crystal & space group & case & theory & remark & result & measured \\
\hline
trigonal Zn$_{2}$SeTe & P3m1 & - & PBE+D3(BJ) & - & min. optical phonon freq. at Γ (imag. as negative) 41.78 cm-1 & - \\
triclinic Al$_{2}$Ga$_{4}$P$_{3}$As$_{3}$ & P1 & -3% [010] uniaxial strain & PET-MAD-S 1.6+D3(BJ) (machine-learned potential) & - & elastic strain energy 7.016 meV per atom; uniaxial stress (tension positive) -3.518 GPa & - \\
tetragonal tin monoxide & - & biaxially strained by -2.4% in the (001) plane & PBE+D3(BJ) & - & relative change in the (001) interplanar spacing 1.479 % & - \\
anatase-type zirconia & I4$_{1}$/amd & - & optB88-vdW & doubtful: it includes the strain energy of another functional's geometry & total energy relative to the CaF₂-type structure 4.67 meV per atom & - \\
lithium niobate-type TiFeO$_{3}$ & - & - & PBEsol & not the ground state; doubtful & average DOS within approximately ±0.2 eV of the Fermi level 0.417 states/eV per atom; spin polarization near E$_{F}$ -100 % & - \\
trigonal CoZnO$_{2}$ & P3m1 & spin-polarized, FM & PBEsol & - & largest atomic spin magnetic moment 2.499 μ_B & - \\
monoclinic HfTi$_{3}$Si$_{3}$Ge & Pm & biaxially strained by +0.8% in the (010) plane & PET-OMAD-S (machine-learned potential) & - & elastic strain energy 1.464 meV per atom; mean in-plane stress σ$_{∥}$ (positive = tensile) 1.901 GPa & - \\
γ-copper(I) iodide & - & Pc before optimization & PBE+D3(BJ) & - & energy relative to zinc blende 0.25 meV per atom & - \\
monoclinic Ni$_{3}$Pd & C2/m & - & PBE & - & magnetization M 0.60 μB/atom & Ni0.75Pd0.25 (alloy, Fm-3m): saturation moment per atom 0.59 μB \\
monoclinic NbCr$_{3}$C$_{4}$ & C2/m & spin-polarized, FM & rev-vdW-DF2 & - & magnetization M 0.51 μB/atom & - \\
tetragonal MnNi$_{2}$Si & P4$_{2}$/mmc & - & PBEsol & not the ground state & ρ$_{calc}$ 7.433 g/cm^3; avg. NN distance r$_{NN}$ 2.397 Å; a 5.870 Å; lattice constant c 5.198 Å & - \\
orthorhombic RuCoPtSi$_{6}$ & Imm2 & - & LDA & doubtful: it includes the strain energy of another functional's geometry & E$_{f}$ -0.48 eV per atom & - \\
FeNiB2 & P2/c & - & PBEsol & - & magnetization M 0.08 μB/atom & - \\
SnPbSSe & - & sheet, +1.5% biaxial strain in its plane & HSE06@PBE & doubtful & E$_{vac}$ − E$_{CBM}$ 3.24 eV & - \\
Al2AsSb & R3m & - & SevenNet-l3i5 (machine-learned potential) & - & Voigt–Reuss–Hill shear modulus 23.12 GPa; Young's modulus (Voigt–Reuss–Hill average) 60.95 GPa; elastic stiffness c11 86.65 GPa; elastic stiffness c12 37.52 GPa; elastic stiffness c13 38.91 GPa; elastic stiffness c33 100.4 GPa & - \\
C11b tungsten disilicide & - & - & PBE & - & atomic volume 13.7 Å³ per atom & volume 13.48 Å³/atom (diffraction) \\
monoclinic W$_{2}$Mo$_{2}$Se$_{7}$Te & Cm & - & rVV10 & - & E$_{f}$ -0.46 eV per atom & - \\
trigonal Sn$_{2}$C & P3m1 & - & MACE-MPA-0 (machine-learned potential) & - & E$_{f}$ 0.59 eV per atom & - \\
PtCd3Se3Te & P4/mmm & on the lattice of PtGe3Se3Te & PBEsol & - & theoretical E$_{gap}$ 0.00 eV & - \\
orthorhombic Sr$_{2}$ZrSnO$_{6}$ & Pmm2 & - & SevenNet-l3i5 (machine-learned potential) & - & E$_{f}$ -2.69 eV per atom & - \\
WC-type molybdenum phosphide & - & - & PET-MAD-S 1.6 (machine-learned potential) & - & atomic volume 14.4 Å³ per atom & volume 14.35 Å³/atom (diffraction) \\
ferric chloride (FeCl$_{3}$) & - & two-dimensional (2D) nanosheet & PBE & not the ground state & E$_{vac}$ − E$_{CBM}$ 6.78 eV & - \\
orthorhombic BaSnTi$_{2}$O$_{6}$ & Imm2 & - & PBEsol & - & effective mass of electrons 0.89 m_0 & - \\
orthorhombic silicon disulfide & - & -2.25% [010] uniaxial strain & LDA & - & effective mass of electrons 0.87 m_0 & - \\
HfTiNb2N4 & P2/m & +1% uniaxial strain along [001] & LAK & - & average DOS within approximately ±0.2 eV of the Fermi level 0.394 states/eV per atom; elastic strain energy 1.122 meV per atom; uniaxial stress (tension positive) 3.460 GPa & - \\
monoclinic Pb$_{5}$Ge$_{3}$Si$_{2}$ & Cm & - & PBE & - & average DOS within approximately ±0.2 eV of the Fermi level 0.168 states/eV per atom & - \\
ZrMoMn2Ru4 & R-3m & +0.75% biaxial strain in the (0001) plane & LDA & - & theoretical E$_{gap}$ 0.00 eV & - \\
trigonal Cd$_{3}$S$_{2}$Te & P3m1 & biaxially strained by -2% in the (0001) plane & PBE & - & atomic volume 29.0 Å³ per atom & - \\
tetragonal barium zirconate (BaZrO$_{3}$) & I4/mcm & -0.5% [001] uniaxial strain & SevenNet-0 (machine-learned potential) & - & elastic strain energy 0.290 meV per atom; uniaxial stress (tension positive) -1.230 GPa & - \\
wurtzite aluminum phosphide & P6$_{3}$mc & at p = 0.5 GPa & GFN1-xTB (tight binding) & - & atomic volume 21.4 Å³ per atom & - \\
monoclinic zinc pyroarsenate (Zn$_{2}$As$_{2}$O$_{7}$) & C2/m & +2% [010] uniaxial strain & r2SCAN & - & theoretical E$_{gap}$ 2.70 eV & - \\
trigonal WSiC$_{2}$ & P3m1 & - & MACE-MPA-0 (machine-learned potential) & - & E$_{f}$ 0.11 eV per atom & - \\